r2SCAN, from the optical spectrum predicts that Pb5Te2 (R-3m) has a free-carrier plasma frequency ωp of 2.38 eV.
r2SCAN+rVV10 predicts that HgCd3As2Br2 (Pmma) has a heat of formation of -0.45 eV/atom.
r²SCAN predicts that Mn2Ni8Ga3Al2Si (R-3m) (remark: the magnetic order is undecided) has a magnetic moment of 0.55 μB per atom.
a fit to the RPA's screening (on r2SCAN's bands) gives Be2AlF7 (P312) a screening wave vector of 1.48 Å⁻¹.
r²SCAN gives a (211)-oriented Os2TiAl surface (Fm-3m) a surface energy σ of 3.06 J/m^2.
vdW-DF-cx predicts that CaYTe2 (P-3m1) has a V/N of 29.6 Å³ per atom.
optB86b-vdW gives 2H-MoSe2 (P63/mmc) a heat of formation of -0.68 eV/atom. As measured, it has a formation enthalpy of -234.2 kJ/mol (powder, 298.15 K, fluorine-combustion calorimetry).
r2SCAN+rVV10 predicts that SrSi2O5 (Pnma) has a V/N of 13.6 Å³ per atom.
r²SCAN predicts that LaGd4Y3O8Te2F4 (Amm2) has a heat of formation of -3.72 eV/atom.
r²SCAN predicts that the (110) surface of marcasite-type FeSe2 (Pnnm) (no spin) (remark: may be polar) has a surface energy σ of 1.19 J/m^2.
r²SCAN gives a (121)-oriented TlNi4O8 surface (I4/m) a work function Φ of 5.44 eV.
isotropic Eliashberg theory in r2SCAN predicts that BaAu2Ge2 (I4/mmm) has a superconducting critical temperature Tc from the isotropic Eliashberg equations of 2.1 K.
HSE gives NiIr2 (Pnma) a heat of formation of 0.07 eV/atom.
r²SCAN predicts that ZrIBr (Cm) has a computed VBM–CBM gap of 0.74 eV.
HSE gives PON (P212121) a computed minimum direct band gap of 6.84 eV.
r²SCAN predicts that LiNbIr6 (Fm-3m) has a compression modulus of 295 GPa.
r²SCAN predicts that BaSrSn (F-43m) has a computed VBM–CBM gap of 0.52 eV.
r2SCAN+rVV10 gives Ca2ZrSnN4 (R-3m) a magnetic moment of 0.00 μB per atom.
r2SCANh predicts that ScNb3O6 (R-3) has a V/N of 13.6 Å³ per atom.
PBE0 gives ScHf2TaO8 (Immm) a static dielectric constant of 29.2.
r²SCAN gives AgHg3 (P-6m2) a computed VBM–CBM gap of 0.00 eV.
r²SCAN predicts that HfTiTa2Re4 (P4/mmm) has a V/N of 16.2 Å³ per atom.
r2SCAN+U gives Rb2MgMnF6 (Fm-3m) (remark: the magnetic order is undecided) a magnetic moment of 0.00 μB per atom.
r²SCAN gives Ag2Ga2TeS3 (C2) a V/N of 23.6 Å³ per atom.
Boltzmann equation in r2SCAN, with O's mass set to 64 gives InO (I4/mmm) (temperature: 300, mass of: O, mass: 64.0) a share of κ_lat due to interband phonon tunnelling at 300 K (r2SCAN, Boltzmann equation, mass substitution on one element) of 1.37 %, a four-phonon contribution to the total scattering rate of heat-carrying phonons at 300 K with one element's mass modified (BTE, r2SCAN) of 6.9 %, a Λ50 at 300 K (phonon BTE, r2SCAN, mass of one element changed) of 93.0 nm, a BTE-calculated LTC along the a axis at 300 K using r2SCAN with one element assigned a different mass of 20.37 W m-1 K-1, a r2SCAN lattice thermal conductivity κ_lat in the b direction at 300 K from the Boltzmann transport equation with one element's mass altered of 20.37 W m-1 K-1 and a lattice thermal conductivity along the c axis at 300 K (BTE, r2SCAN, one element's mass modified) of 14.11 W m-1 K-1.
phonons at Γ and the response to a field (r2SCAN+rVV10) predicts that Y3NTe3 (P21/c) has a low-frequency dielectric constant used as input to AMSET of 18.2 and an effective polar optical phonon energy of 25 meV.
r²SCAN gives Si3N4 (R3c) a magnetic moment of 0.00 μB per atom.
HSE gives NaVO3 (R3c) a computed minimum direct band gap of 3.68 eV. Experiment gives NaVO3 (C2/c) a band gap of 3.1 eV (powder, 295 K, diffuse reflectance).
HSE gives MgNb2O4 (P63/mmc) a computed minimum direct band gap of 2.44 eV.
HSE predicts that Al2O3 (Cm) has a computed VBM–CBM gap of 5.51 eV. As measured, Al2O3 (α, R-3c) has a band gap of 8.8 eV (300 K).
r2SCAN+U with the gap of HSE06, with independent particles gives NaCoRh2O5 (Cmcm) a k_film(365 nm) of 0.93 and a n_film(365 nm) of 3.04.
r2SCAN+U predicts that the (01-1) surface of pyroxmangite (MnSiO3) (P-1) has an IP of 5.84 eV.